chromium thiophosphate (space group No. 12) by DFT (PBE) -> mean atomic volume 24.5 Å^3/atom [expt.: CrPS4 (C2): volume 20.16 Å³/atom (diffraction)]
indium tin telluride In2SnTe4 (space group No. 15) by r²SCAN+rVV10 -> mean atomic volume 34.4 Å^3/atom
rhodium platinum cadmium hydride RhPtCd2H2 (space group No. 123) by DFT (r2SCAN) -> bulk modulus B 137 GPa
AgFSrTe (space group No. 129) by hybrid DFT (HSE06) -> calculated bandgap energy 2.30 eV